Calculated properties

| Formula | Space group | Method | Remark | ω_max(Γ) [cm⁻¹] | experiment |
|---|---|---|---|---|---|
| Eu₄OCl₆ | P6₃mc | r2SCAN+rVV10 | without LO-TO splitting | 380 | - |
| Sr4PbI4 | C2/m | r2SCAN+rVV10 | without LO-TO splitting | 139 | - |
| NaCdSb | Pnma | r2SCAN+rVV10 | without LO-TO splitting | 165 | - |
| AuIrTe2 | R-3m | r2SCAN+rVV10 | has imaginary modes; without LO-TO splitting | 224 | - |
| Ba3GeO | Pnma | r2SCAN+rVV10 | without LO-TO splitting | 306 | - |
| CuMn₂P₃O₁₂ | P1̄ | r2SCAN+U | without LO-TO splitting | 1201 | - |
| IrCoCa₃O₆ | C2/c | r2SCAN+U | without LO-TO splitting | 681 | - |
| CaBi2O6 | P-31m | r²SCAN | without LO-TO splitting | 578 | - |
| nickel stannate | R3c | r2SCAN+U | without LO-TO splitting | 691 | - |
| In₂Te₂Se | Cc | r2SCAN+rVV10 | without LO-TO splitting | 223 | - |
| TiPb₂O₄ | Pnma | r²SCAN | has imaginary modes; without LO-TO splitting | 734 | - |
| tantalum disulfide | R3̄m | r2SCAN+rVV10 | without LO-TO splitting | 386 | TaS2 (2H, P63/mmc): highest zone-centre phonon = 400 cm⁻¹ (Raman spectroscopy) |
| tellurium trioxide | Pnma | r²SCAN | without LO-TO splitting | 860 | - |
| Fe₂Sr₂LiN₃ | C2/c | r²SCAN | without LO-TO splitting | 655 | - |
| PdO2 | Pnnm | r²SCAN | without LO-TO splitting | 677 | - |
| PtSi₂ | Pnnm | r²SCAN | without LO-TO splitting | 454 | - |
| W₂ScYN₆ | C2/c | r²SCAN | without LO-TO splitting | 1052 | - |
| In2SiS3 | P-1 | r2SCAN+rVV10 | without LO-TO splitting | 564 | - |
| C₄H₈N₂O₆U | C2/c | r2SCAN+rVV10 | without LO-TO splitting | 3431 | - |
| Mn₂CaAs₂ | P3̄m1 | r²SCAN | without LO-TO splitting | 240 | - |
| Cu₄O₁₀Se₃ | P1̄ | r²SCAN | without LO-TO splitting | 828 | - |
| Fe₃MnO₅ | Cmcm | r2SCAN+U | without LO-TO splitting | 634 | - |
| ZnAgF₆ | R3̄ | r²SCAN | without LO-TO splitting | 566 | - |
| silver orthophosphate | Pmn2₁ | r²SCAN | without LO-TO splitting | 1002 | - |
| Ir₂Ba₃H₁₂ | P3̄m1 | r²SCAN | without LO-TO splitting | 2055 | - |
| perovskite VYO₃ | Pnma | r2SCAN+U | without LO-TO splitting | 663 | - |
| orthorhombic barium orthosilicate | - | r²SCAN | without LO-TO splitting | 933 | highest zone-centre phonon = 910 cm⁻¹ (powder, Raman) |
| copper(I) tetrafluoroborate | P2₁/c | r²SCAN | without LO-TO splitting | 1146 | - |
| apatite-type V₃Sr₅O₁₂Br | - | r²SCAN | without LO-TO splitting | 911 | - |
| cubic pyrochlore yttrium pyrogermanate | - | r²SCAN | without LO-TO splitting | 753 | - |
| Cu2C5NH4SBr | Pc | r²SCAN | without LO-TO splitting | 3186 | - |
| InPtF₆ | P1̄ | r²SCAN | without LO-TO splitting | 596 | - |